According to rev-vdW-DF2, Pt11ZrS24 (R-3) (species: O2) has an exothermicity of the O2 uptake reaction of 6.00 eV per molecule and a first-step gravimetric O2 capacity of 1.0 %.
According to r²SCAN, a (401) slab of BaBiBS4 (C2/m) has a specific surface energy of 0.20 J m⁻².
According to the study of adsorption in HSE06+D4 (starting from r²SCAN+rVV10's structures), the (11-20) surface of Ag3AsSe3 (R3c) has a HSE06-D4 Ead of O of 1.97 eV, a HSE06-D4 Ead of S of 0.38 eV and an E_ads(O) − E_ads(S) (HSE06+D4) of 1.588 eV.
At the r²SCAN+rVV10 level, Rb2SiF6 (Fm-3m) shows a m*_DOS,e of 0.53 m₀, a DOS effective mass md* for holes of 33.12 m₀, a minimum energy separation to the next conduction band for states near the CBM of 2.31 eV, an effective electron mass mn* in the direction of lowest mass of 0.54 m₀, an effective electron mass mn* in the direction of largest mass of 0.54 m₀ and a magnitude of the exchange splitting of the conduction band edge of 0.00 eV.
At the r²SCAN level, AgMnF4 (P21/c) shows a ρ_calc of 5.08 g/cc.
At the r²SCAN level, TlSrAsO4 (P2_12_12_1) shows a volume per atom of 15.8 Å³/atom.
At the r²SCAN level, HfW15Ru48 (Fmm2) shows a calculated band gap Eg of 0.00 eV.
According to r²SCAN, PbFCl-type LaSF has a calculated band gap Eg of 1.87 eV. As measured, it has a band gap of 2.8 eV (optical absorption edge).
At the r²SCAN level, the (011) surface of Ti3InO (Cmcm) shows a work function Φ of 3.80 eV.
According to r²SCAN, Sr3Cd2Sn3 (Cmcm) has a heat of formation of -0.65 eV/atom.
According to HSE, Ag2HgSnTeSe3 (Cm) has a calculated minimum vertical gap between the valence and conduction bands of 0.28 eV and a calculated band-gap energy (incl. SOC) of 0.22 eV.
At the HSE level, SrV4O9 (P4/n) shows a net magnetization of 0.00 μ_B/atom.